DFT results

formula; space group; system; method; remark; highest zone-center phonon [cm⁻¹]; lab value
Mn2SSe; R-3m; +1.5% biaxial strain in the (0001) plane; SevenNet-0 (machine-learned potential); without LO-TO splitting; 227; -
defect chalcopyrite zinc gallium selenide; #82; -; GGA-PBEsol; without LO-TO splitting; 254; highest zone-centre phonon = 259 cm⁻¹ (room-temperature Raman)
InAl3N4; P3m1; -; PET-MAD-S 1.6 (machine-learned potential); without LO-TO splitting; 816; -
CoPtSi4; #123; -; PET-OMat-S (machine-learned potential); without LO-TO splitting; 388; -
mercury peroxide; #205; -; MACE-MPA-0 (machine-learned potential); without LO-TO splitting; 753; -
TiMo2N3; #187; -; PET-OMat-S (machine-learned potential); without LO-TO splitting; 571; -
ordered Hg0.5Zn0.5Te; #115; under biaxial strain of +3% in the (110) plane, other dimensions fixed; Stillinger-Weber (force field); without LO-TO splitting; 248; -
GeSi7; P-4m2; -3% biaxial strain in the (001) plane; GFN1-xTB (tight binding); without LO-TO splitting; 462; -